First-principles data

HSEsol predicts that potassium gold sulfide (KAu3S2) (P6_3mc, no. 186) has a calculated least direct gap of 2.99 eV and a density of 6.90 g/cm³.
r²SCAN+rVV10 predicts that RbAuS3 (C2/c) has a volume of 27 Å³ per atom.
PBE gives cesium yttrium fluoride (Cs3YF6) (Fm-3m, no. 225) a volume of 26 Å³ per atom. Measurements on Cs3YF6 (I4/mmm) find a volume of 23.21 Å³/atom (diffraction).
r²SCAN+rVV10 gives TlV3O6(SeO3)2 (P6_3, no. 173) a volume of 14 Å³ per atom. Experiment gives TlV3O6(SeO3)2 (P63) a volume of 13.96 Å³/atom (296 K, diffraction).